Simulation summary

| Crystal | Symmetry | System | experimental value | Functional | Result |
|---|---|---|---|---|---|
| Heusler Au₂InMn | - | - | a = 6.644 Å (L21, 298 K) | GGA-PBEsol | mass density 13.53 g/cm³; ⟨dNN⟩ 2.822 Å; lattice constant a 6.516 Å; mean bond length between the In site and its 8 nearest neighbours 2.822 Å |
| BiInO₄ | Cmcm, orthorhombic | - | - | HSE | mass density 6.973 g/cm³; ⟨dNN⟩ 2.002 Å; lattice constant a 5.887 Å; b lattice parameter 9.255 Å; unit-cell parameter c 6.779 Å; mean bond length between the Bi site and its 4 nearest neighbours 1.990 Å |
| rock-salt indium phosphide | Fm3̄m, cubic | (001) in-plane biaxial strain of -1% | unstrained InP (zincblende, F-43m): density 4810 kg/m³ (298 K) | r²SCAN | mass density 5.916 g/cm³; ⟨dNN⟩ 2.721 Å; shortest P nearest-neighbour distance 2.721 Å; d_max from P to its first coordination shell 2.764 Å; perpendicular strain ε⊥ along the (001) normal 0.589 % |
| chalcopyrite cadmium silicon arsenide | - | - | density 5.12 g/cm³ (chalcopyrite, X-ray density, X-ray diffraction), a = 5.884, c = 10.882 Å (chalcopyrite, 298 K) | r²SCAN | mass density 5.033 g/cm³; ⟨dNN⟩ 2.436 Å; lattice constant a 5.918 Å; unit-cell parameter c 10.94 Å; mean bond length between the Si site and its 4 nearest neighbours 2.366 Å |
| CoGa₅Y | P4/mmm, tetragonal | - | a = 4.213, c = 6.793 Å (HoCoGa5-type tetragonal, single crystal, 296 K, single-crystal X-ray diffraction) | GGA-PBEsol | mass density 7.085 g/cm³; ⟨dNN⟩ 2.581 Å; lattice constant a 4.158 Å; unit-cell parameter c 6.729 Å; mean bond length between the Y site and its 12 nearest neighbours 2.947 Å |
| Sn₂Sr | C2/m, monoclinic | - | - | GGA-PBEsol | mass density 5.625 g/cm³; ⟨dNN⟩ 3.048 Å; lattice constant a 7.862 Å; b lattice parameter 4.592 Å; unit-cell parameter c 5.315 Å; ∠(a, c) of the conventional cell 90.47 ° |
| Cd₄S₃Se | Pmc2₁, orthorhombic | - | - | HSE | mass density 4.916 g/cm³; ⟨dNN⟩ 2.563 Å; lattice constant a 8.437 Å; b lattice parameter 7.300 Å; unit-cell parameter c 6.854 Å |
| AsTi₇ | I4/mmm, tetragonal | - | - | r²SCAN | mass density 5.107 g/cm³; ⟨dNN⟩ 2.780 Å; lattice constant a 3.931 Å; unit-cell parameter c 17.26 Å; mean bond length between the As site and its 12 nearest neighbours 2.869 Å |
| CdO₇Si₂Ti | C2, monoclinic | - | - | r²SCAN | mass density 4.336 g/cm³; ⟨dNN⟩ 1.703 Å; lattice constant a 6.719 Å; b lattice parameter 8.273 Å; unit-cell parameter c 4.629 Å; ∠(a, c) of the conventional cell 102.1 ° |
| TaCu | R-3m | - | - | GGA-PBEsol | mass density 13.44 g/cm³; ⟨dNN⟩ 2.764 Å; lattice constant a 2.764 Å; unit-cell parameter c 13.71 Å; minimum pair distance r_min around Cu sites 2.764 Å |
| FeGa₆Zn₆ | C2/m, monoclinic | - | - | r²SCAN | mass density 7.184 g/cm³; ⟨dNN⟩ 2.626 Å; lattice constant a 10.31 Å; b lattice parameter 7.421 Å; unit-cell parameter c 7.072 Å; ∠(a, c) of the conventional cell 132.3 ° |
| MoPt₂Se₅Te | Cm, monoclinic | - | - | r2SCAN+rVV10 | mass density 8.023 g/cm³; ⟨dNN⟩ 2.482 Å; lattice constant a 6.165 Å; b lattice parameter 11.13 Å; unit-cell parameter c 6.420 Å; ∠(a, c) of the conventional cell 108.7 ° |
| HfMgO₇Si₂ | C2, monoclinic | - | - | r²SCAN | mass density 4.925 g/cm³; ⟨dNN⟩ 1.702 Å; lattice constant a 6.496 Å; b lattice parameter 8.404 Å; unit-cell parameter c 4.713 Å; ∠(a, c) of the conventional cell 103.6 ° |
| Co₄PdPt | P3m1, trigonal | - | - | GGA-PBEsol | mass density 12.24 g/cm³; ⟨dNN⟩ 2.469 Å; lattice constant a 2.603 Å; unit-cell parameter c 12.41 Å; mean bond length between the Pt site and its 12 nearest neighbours 2.673 Å |
| TaNbRu4 | P-3m1 | - | - | r²SCAN | mass density 12.26 g/cm³; ⟨dNN⟩ 2.629 Å; lattice constant a 5.078 Å; unit-cell parameter c 8.222 Å; mean bond length between the Ru site and its 6 nearest neighbours 2.548 Å |
| BaNiO₂ | P3₁21, trigonal | - | - | HSE | mass density 5.710 g/cm³; ⟨dNN⟩ 2.113 Å; lattice constant a 5.819 Å; unit-cell parameter c 6.782 Å; mean bond length between the Ni site and its 4 nearest neighbours 1.960 Å |
| GeO2 | P21/c | - | GeO2 (phase not stated): density 4.25 g/cm³ | GGA-PBEsol | mass density 3.295 g/cm³; ⟨dNN⟩ 1.750 Å; lattice constant a 14.06 Å; b lattice parameter 5.126 Å; unit-cell parameter c 18.06 Å; ∠(a, c) of the conventional cell 103.5 ° |
| Fe₅MnNi₂ | Pmmm, orthorhombic | - | - | r²SCAN | mass density 7.937 g/cm³; ⟨dNN⟩ 2.463 Å; lattice constant a 4.030 Å; b lattice parameter 4.094 Å; unit-cell parameter c 5.726 Å; mean bond length between the Ni site and its 14 nearest neighbours 2.650 Å |
| Au₂BiIn | Pmma, orthorhombic | - | - | r²SCAN | mass density 12.27 g/cm³; ⟨dNN⟩ 2.871 Å |
| Co₃Ni₄Pt | P2/m, monoclinic | - | - | GGA-PBEsol | mass density 11.38 g/cm³; ⟨dNN⟩ 2.433 Å; lattice constant a 5.020 Å; b lattice parameter 3.529 Å; unit-cell parameter c 5.568 Å; ∠(a, c) of the conventional cell 116.2 ° |
| YLuZr6Cu4 | I4mm | - | - | r²SCAN | mass density 7.306 g/cm³; ⟨dNN⟩ 2.864 Å; lattice constant a 4.599 Å; unit-cell parameter c 22.89 Å; mean bond length between the Lu site and its 13 nearest neighbours 3.226 Å |
| Pd2MnGa | Fm-3m | - | a = 6.164 Å (130 K, powder X-ray diffraction) | GGA-PBEsol | mass density 9.855 g/cm³; ⟨dNN⟩ 2.643 Å; lattice constant a 6.104 Å; mean bond length between the Pd site and its 8 nearest neighbours 2.643 Å |
| Ge2PbC2 | Ima2 | - | - | r²SCAN | mass density 7.136 g/cm³; ⟨dNN⟩ 1.979 Å; lattice constant a 2.674 Å; b lattice parameter 6.693 Å; unit-cell parameter c 19.58 Å; mean bond length between the Pb site and its 3 nearest neighbours 2.691 Å |
| AgCaCl₆ | R3̄m, rhombohedral | - | - | r²SCAN | mass density 2.697 g/cm³; ⟨dNN⟩ 2.496 Å; lattice constant a 10.54 Å; unit-cell parameter c 6.920 Å; mean bond length between the Ca site and its 6 nearest neighbours 2.772 Å |